| Formula | Space group | Case | observed | Method | Remark | Result |
|---|---|---|---|---|---|---|
| LiZnP | F-43m | - | volume 16.08 Å³/atom (diffraction) | r²SCAN | - | mean atomic volume 15.5 Å³/atom |
| chalcopyrite BeCN₂ | I-42d | - | - | r²SCAN | - | shear modulus 308 GPa; Young's modulus E 706 GPa |
| Mn₅Ge₃(0001) | P6₃/mcm | - | - | r²SCAN | - | work function φ 3.99 eV |
| Nb₂VN₃ | P6₃/mmc | - | - | r²SCAN | - | calculated bandgap energy 0.00 eV |
| Sr₂MgMn₂P₂O₂(106) | I-4m2 | - | - | r²SCAN | - | surface energy γ 1.15 J/m² |
| RhMo2Te4 | P63/mmc | - | - | r2SCAN+rVV10 | - | ρ 7.83 g cm⁻³; energy above the convex hull of competing phases 291 meV/atom; energy of cohesion 4.04 eV per atom; density of states at the Fermi level 0.41 per eV per atom |
| Hf₂TiN₄ | C2/m | - | - | r²SCAN | - | heat of formation -1.76 eV per atom |
| CaPt₂Cd | Cmcm | - | - | a learned potential, on a structure that the potential relaxed and DFT didn't | - | volume of the MLFF-optimized structure without DFT optimization 20.00 Å³/atom; formation energy from a machine-learning potential on its own relaxed structure without DFT relaxation -0.492 eV per atom; energy relative to competing phases from a machine-learning potential, on a geometry optimized with the potential but not with DFT 199 meV/atom |
| B13O6S9 | P3 | - | - | HSE | - | calculated bandgap energy 4.01 eV |
| IrO(AsO₄) | P1 | - | - | r2SCAN+rVV10 | - | ρ 6.25 g cm⁻³; energy above the convex hull of competing phases 95 meV/atom; energy of cohesion 4.52 eV per atom |
| CuFeO₂ | R-3 | - | - | r2SCAN+U | - | calculated smallest direct gap 1.66 eV |
| Y7Zn2H10 | I4/mmm | (107) surface | - | r²SCAN | - | surface energy γ 1.09 J/m² |
| VMo(110) | Pm-3m | - | - | r²SCAN | - | surface energy γ 2.90 J/m² |
| Sc₂TiIr₅B₂ | P4/mbm | - | - | r²SCAN | - | mean atomic volume 13.6 Å³/atom |
| ordered In₀.₅Ga₀.₅VO₃ | P-6m2 | - | - | r2SCAN+U | the magnetic order is undecided | magnetization M 0.40 μB/atom |
| Tl₂BaGeTe₄(310) | I-42m | - | - | r²SCAN | - | surface energy γ 0.24 J/m² |
| vaesite (NiS₂) | - | - | bulk modulus 109 GPa (vaesite, linear P-V fit to 4 GPa, static compression) | r²SCAN | - | bulk modulus 94 GPa |
| Mn₂GeTaSe₆ | P-1 | - | - | r2SCAN+rVV10 | - | heat of formation -0.68 eV per atom |
| ZrCo₂Zn | Fm-3m | double counting: fixed, kelvin: 600 | - | PBEsol+DMFT at 600 K with a fixed double counting | - | relative DMFT spectral weight of the magnetic ions at the poorer gap edge (taken as 0 for no gap or a gap set by a wide band) 0.00 % |
| Ti3RuO8 | Immm | - | - | r²SCAN | - | mean atomic volume 10.5 Å³/atom |
| SbI₂Cl | P-1 | light: 405, lifetime: 1, gap: HSE06, bands: semilocal | - | HSE06, with r2SCAN's spin-orbit correction | - | calculated bandgap of the PV cell absorber 2.61 eV |
| AlW₃N₅ | Pmn2₁ | - | - | r²SCAN | with spin-orbit coupling | energy above the convex hull of competing phases 41 meV/atom |
| Mg₁₉C₃N₇S₂I | P6₃/mmc | - | - | r²SCAN | - | ρ 2.79 g cm⁻³; energy of cohesion 3.70 eV per atom |
| Ag₂CuSbO₄ | C2/m | - | - | r2SCAN+rVV10 | the magnetic order is undecided | magnetization M 0.00 μB/atom |
| C₆N₄Se₂Cl₂ | P4₂/m | - | - | r2SCAN+D4 | - | heat of formation 0.30 eV per atom |
| Ta₂Bi₂O | P4/nmm | - | - | r2SCAN+rVV10 | - | heat of formation -0.46 eV per atom |
| TlGaO₃ | P6₃/mmc | - | - | HSE | - | calculated smallest direct gap 1.94 eV |
| half-Heusler HfIrBi | F-43m | start: r²SCAN | - | G0W0's levels and their symmetry (from r2SCAN, with HSE06's spin-orbit coupling) | - | energy margin of the class assignment at the G0W0 level 0.40 eV; E_inv (G0W0, negative for inverted bands) -0.40 eV |
| Zn₂MoO₅ | P2₁/c | - | - | r²SCAN | - | heat of formation -1.83 eV per atom |
| Cu2ZrO5 | I4/mcm | - | - | r²SCAN | - | magnetization M 0.16 μB/atom |
| InV3O8 | C2/c | - | - | r2SCAN+U | - | mean atomic volume 12.7 Å³/atom |
| Nb₃Al(210) | P4₂/n | - | - | r²SCAN | - | surface energy γ 2.10 J/m² |